crystal & space group & case & measured & functional & remark & result \\
\hline
AgCu6O8 & Fm-3m & - & - & DFT-r2SCAN & the magnetic order is undecided & net spin moment 0.0 μB per atom \\
rhombohedral F$_{24}$P$_7$Pt$_2$Sb & R3m & - & - & HSE06+D3 & - & calculated fundamental gap including spin–orbit effects 5.09 eV; crystal density 3.46 g cm⁻³; energy above the convex hull of competing phases 83 meV/atom \\
tetragonal AgHg$_2$Sc$_5$ & I4/mcm & - & - & DFT-r2SCAN & the magnetic order is undecided & net spin moment 0.3 μB per atom \\
triclinic N$_7$Ti$_8$ & P-1 & - & - & DFT-r2SCAN & - & modulus of rigidity 167 GPa; Young's modulus 414 GPa \\
orthorhombic CuLa$_4$Pd$_3$ & Pmm2 & - & - & DFT-r2SCAN & - & volume 26 Å^3/atom \\
PtCuAl4 & P4/mmm & - & - & DFT-r2SCAN & - & modulus of rigidity 53 GPa; Young's modulus 138 GPa \\
Li4MgZr3N6 & P3 & - & - & DFT-r2SCAN & - & crystal density 4.41 g cm⁻³; cohesive energy (E$_{coh}$) 5.16 eV per atom \\
monoclinic Cu$_{16}$Nb$_6$O$_{48}$Ta$_9$W & C2 & - & - & DFT-r2SCAN & - & modulus of rigidity 28 GPa; Young's modulus 74 GPa \\
hexagonal cadmium(II) selenide (CdSe) & P6$_3$/mmc & - & CdSe (P63mc): bulk modulus 53 GPa & r2SCAN+rVV10 & - & bulk modulus 57 GPa \\
monoclinic Al$_8$Mo$_{11}$N$_{24}$Re & C2 & - & - & DFT-r2SCAN & - & volume 10 Å^3/atom \\
cubic BaBiO$_6$RbTe & F-43m & (110) slab & - & r2SCAN+rVV10 & - & valence band maximum below the vacuum level 5.7 eV \\
orthorhombic B$_3$Ba$_3$BrO$_9$Pb$_2$ & C222$_1$ & - & - & r2SCAN+rVV10 & - & bulk modulus 58 GPa \\
orthorhombic titanium diantimonide (TiSb$_2$) & Pnnm & - & TiSb2 (I4/mcm): volume 21.51 Å³/atom (293 K, diffraction) & r2SCAN+rVV10 & - & volume 22 Å^3/atom \\
Bi2Zn3B7N7 & P3 & - & - & DFT-r2SCAN & - & volume 22 Å^3/atom \\
hexagonal HfSn$_2$ & P6$_2$22 & (11-20) slab & - & DFT-r2SCAN & - & E$_{surf}$ 1.2 J/m^2 \\
triclinic AlBr$_6$Y & P-1 & - & - & r2SCAN+U ΔSCF, scaled to measurement & - & first 4f-to-5d absorption energy E$_{abs}$ of Ce(III) 3.42 eV; Ce³⁺ 5d → 4f emission band position 2.81 eV \\
monoclinic AlCa$_4$O$_8$Ta & P2$_1$/c & Cu$_{i}$ & - & r2SCAN, against HSE06's band edges & - & E$_C$ − E$_D$ 1.07 eV; energy of the defect's acceptor level (E$_{VBM}$ = 0) 4.18 eV; deepest defect energy level (above the VBM or below the CBM, whichever is closer) 1.45 eV \\
monoclinic AsGeO$_7$Sb & P2$_1$ & - & - & r2SCAN+rVV10 & - & conduction-band density of states effective mass 0.43 m_0; DOS effective mass m$_d$* for holes 9.60 m_0; smallest splitting between the lowest and next conduction bands near the conduction band minimum 2.24 eV; effective electron mass m$_n$* in the direction of lowest mass 0.39 m_0; electron effective mass in the heaviest direction 0.48 m_0; absolute CBM offset between spin channels 0.00 eV \\
chalcopyrite copper aluminum telluride & - & - & - & r2SCAN+rVV10 & - & bulk modulus 59 GPa \\
cubic PtSbTe & P2$_1$3 & - & - & DFT-r2SCAN & - & modulus of rigidity 44 GPa; Young's modulus 114 GPa \\
orthorhombic GeKO$_5$Ta & Pnna & - & - & DFT-r2SCAN & - & formation energy from the elements -2.5 eV per atom \\
orthorhombic La$_2$O$_5$SSeZr$_2$ & Cmcm & - & - & DFT-r2SCAN & - & crystal density 5.34 g cm⁻³; energy above the convex hull of competing phases 12 meV/atom; cohesive energy (E$_{coh}$) 6.91 eV per atom \\
tetragonal C$_7$Ta$_4$Zr$_4$ & I4/mmm & - & - & DFT-r2SCAN & - & net spin moment 0.0 μB per atom \\
Ca3B2P4 & C2/c & - & - & DFT-r2SCAN & - & formation energy from the elements -0.8 eV per atom \\
cubic CsCuS$_3$Te & P2$_1$3 & - & - & r2SCAN+rVV10 & - & formation energy from the elements -0.5 eV per atom \\
monoclinic F$_7$SnY & P2$_1$ & (10-1) slab, against: CdTe & - & band alignment (HSE06, as a correction to r2SCAN+rVV10) & the crystal distorts in a learned potential & HSE06 conduction band offset relative to CdTe for the most stable surface -0.32 eV; VBO for holes coming from CdTe (HSE06, most stable face) 5.98 eV; minimum band offset relative to CdTe (HSE06) -0.32 eV \\
KNaCuSi4O10 & P-1 & - & - & DFT-HSE06 & - & calculated energy gap 4.5 eV \\
Ir5Ge3 & R-3m & - & - & DFT-r2SCAN & - & volume 15 Å^3/atom \\
tetragonal lead monoxide (PbO) & P4/ncc & - & PbO (P4/nmm): smallest direct gap 2.84 eV (300 K, optical absorption); PbO (phase not stated): density 9.53 g/cm³ (specific gravity; yellow lead oxide, sold as litharge); PbO (α-PbO litharge, tetragonal, P4/nmm): band gap 1.92 eV & HSE06+D3 & - & calculated direct band gap 2.71 eV; calculated fundamental gap including spin–orbit effects 2.63 eV; crystal density 8.59 g cm⁻³; energy above the convex hull of competing phases 52 meV/atom \\
monoclinic H$_6$N$_4$O$_{13}$ & C2 & - & - & r2SCAN+rVV10 & - & modulus of rigidity 5 GPa; Young's modulus 13 GPa \\
orthorhombic AsNbO$_5$ & Pna2$_1$ & - & - & DD-r2SCANH with spin-orbit coupling & - & offset of the lowest direct gap above the band gap computed with DD-r²SCANH 0.03 eV \\
tetragonal CoNPd & P4/mmm & - & - & DFT-r2SCAN & - & formation energy from the elements 0.2 eV per atom \\